According to strained cells' levels (r2SCAN, without spin-orbit coupling), wurtzite-stannite Cu2CdGeS4 (Pmn21) has a conduction-band deformation potential of 6.0 eV.
At the r²SCAN level, MgZr₃Pd₁₂(113) surface (P4/mmm) shows a surface formation energy of 1.85 J/m2.
At the HSE06 level, BaSnF₆ (R-3) shows a calculated minimum direct band gap of 7.57 eV.
At the r²SCAN level, ZnIn₂Se₄ (I-4) shows an electron-phonon coupling strength calculated with r2SCAN at a hole concentration of 0.05 per atom of 0.208, an Allen–Dynes log-average phonon frequency (0.05 holes/atom, r2SCAN) of 8.5 meV, a r2SCAN superconducting transition temperature from anisotropic theory with 0.05 holes per atom of 0.0 K and a r2SCAN superconducting transition temperature at a doping of 0.05 holes per atom of 0.0 K.
At the r²SCAN level, inverse spinel MgGa₂O₄ (P4₁22) shows a high-frequency relative permittivity of 3.56, a frequency of the lowest-lying optical mode of 137 cm⁻¹ and a maximum zone-center phonon frequency with LO-TO splitting of 748 cm⁻¹.
According to HSE06, Ca₄OF₆ (P4₂/nmc) (temperature: 300) has a c-axis lattice thermal conductivity at 300 K from the Boltzmann transport equation with HSE06 of 4.40 W/mK.
At the r²SCAN level, Sc3Ni2Ga9 (Immm) shows a bulk modulus B of 98 GPa.
According to AMSET without the carriers' screening of phonons (r2SCAN's bands fitted to HSE06's, with spin-orbit coupling), MgCN2 (R-3m) (temperature: 900, bands: hse06, carriers: holes, doping: 19) has a S (AMSET, p = 10¹⁹ cm⁻³, T = 900 K) of 570 μV/K, an AMSET-calculated p-type power factor maximized over carrier concentration at 900 K of 5.4 μW/(cm K²), a (S²σ)_max for hole doping along the highest-PF axis (AMSET, T = 900 K) of 5.9 μW/(cm K²), a p-type power factor anisotropy at 900 K (AMSET, best-axis peak over worst-axis value at the same doping) of 1.2 and a maximum p-type thermoelectric figure of merit at 900 K (assumed κ_L) of 0.39.
According to HSEsol, Zn₂Si₂As₃P (C2) has a magnetic moment per atom of 0.00 Bohr magnetons per atom.
According to r²SCAN, Mg₂MnGa₃ (Cmcm) has a maximum magnetic moment on an individual atom of 3.18 μB, a magnetic polarization J of 0.00 T, an abs(P(E_F)) of 0.00 % and a FM stabilisation energy against the most favourable competing order of -54 meV per magnetic atom.
At the r²SCAN level, Sc₃Ru₂Au (P-3m1) shows a bulk modulus B of 144 GPa.
At the r²SCAN level, LiSc₃O₄ (Pm-3m) shows an average volume per atom of 10.4 Å³/atom.
At the r2SCAN+U level, Pb₃Mn₅V₂O₁₆ (P-3m1) shows an average volume per atom of 12.5 Å³/atom. As measured, it has a volume of 12.65 Å³/atom (diffraction).
At the HSE06 level, Sn₃Se₄ (Pbam) (temperature: 300) shows a fraction of the scattering of heat-carrying phonons arising from four-phonon (4ph) processes in an HSE06 Boltzmann transport calculation at 300 K of 7.2 % and a HSE06 BTE mean free path Λ_50 at 50% thermal conductivity accumulation at 300 K of 13.6 nm.
According to phonons at Γ and the response to a field (r2SCAN), Lu2TeO6 (P42/mnm) has a static dielectric constant used in AMSET of 12.9 and an effective phonon energy for polar optical scattering of 63 meV.
According to r2SCAN+rVV10, Th₆PtC₄ (C2/m) has a magnetic moment per atom of 0.00 Bohr magnetons per atom.
At the r²SCAN level, PdCu₄(122) surface (P4₂/m) shows a work function Φ of 4.84 eV.
According to r2SCAN+rVV10, the (100) surface of AgCuHgSiS4 (I-4) has a surface formation energy of 0.60 J/m2.
At the r²SCAN level, ScZr₄N₄ (C2/m) (spin-orbit: if heavy) shows a r2SCAN electron-phonon resistivity at 300 K in the lowest-resistivity direction, including any SOC correction of 34.13 μΩ-cm, a r2SCAN electrical resistivity anisotropy ratio (max/min, including any SOC correction) of 1.56, an electrical resistivity due to phonon scattering at 77 K in the Ziman approximation, using r2SCAN with any correction for spin-orbit interaction of 3.47 μΩ-cm, a phonon-limited TCR at 300 K (r2SCAN, including any SOC correction) of 0.437 % per K, a Drude relaxation time at 300 K (r2SCAN, with any spin-orbit correction) of 8.3 fs and an unscreened plasma frequency (r2SCAN, spin-orbit corrected where applicable) of 3.85 eV.
According to r²SCAN, La₂Pd₄GaGe₃ (P-4m2) has a bulk modulus B of 116 GPa.
According to HSE06, BaSrCaWO₆ (Cm) has a calculated bandgap energy of 4.52 eV.
According to r2SCAN+rVV10, MgScAlO₄(001) surface (P2₁/m) has a surface formation energy of 0.78 J/m2.
At the r²SCAN level, NaNi₄H₈(310) surface (I-4m2) (nonmagnetic calculation) (remark: perhaps lowered by a distortion) shows a surface formation energy of 0.58 J/m2.
According to r2SCAN+U, Cu₂Mg(PO₄)₂ (P1) has an elastic shear modulus of 51 GPa and an elastic modulus (E) of 130 GPa.
At the r2SCAN, static, by perturbation theory level, Hg2BeTe3 (Cmc21) shows a static SHG d_max (parallel polarizations) of 172.80 pm/V and a static Kurtz–Perry effective NLO coefficient d_KP of 91.91 pm/V.
At the r²SCAN level, the (100) surface of K2Zn6O7 (Pnnm) shows a surface formation energy of 0.78 J/m2.
At the PBEsol level, Hf₄PdCu (Cmmm) shows an elastic shear modulus of 60 GPa and an elastic modulus (E) of 156 GPa.
At the r2SCAN+rVV10 level, PdTeI₂ (P-1) shows an average volume per atom of 31.3 Å³/atom.
At the r²SCAN level, ZrMn₆Ga₂Sn₄ (P6/mmm) shows a density ρ of 7.36 g/cc, an energy above the convex hull of competing phases of 50 meV atom⁻¹, a cohesive energy of the solid of 3.52 eV atom⁻¹ and a DOS at the Fermi level of 0.56 per eV per atom.
According to r2SCAN+rVV10, Ca₂PBr (R-3m) has a magnetic moment per atom of 0.00 Bohr magnetons per atom.
At the Boltzmann equation in the hybrid HSE06 level, AgGa₂AsSe₂ (I-4m2) (temperature: 300) shows a mean phonon thermal conductivity at 300 K from Boltzmann transport with the HSE06 hybrid functional of 2.56 W/mK, a HSE06-BTE phonon thermal conductivity at 300 K, minimised over all directions of 1.45 W/mK, a κ_L,max/κ_L,min at 300 K (HSE06, BTE) of 2.14, a phonon ⟨Γ/ω⟩ at 300 K (HSE06, BTE) of 2.99 % and a HSE06 BTE fraction of phonon thermal conductivity arising from intermode tunneling at 300 K of 3.89 %.
According to r²SCAN, CuInCl₄ (P-42c) has a r2SCAN electronic dielectric constant of 3.53.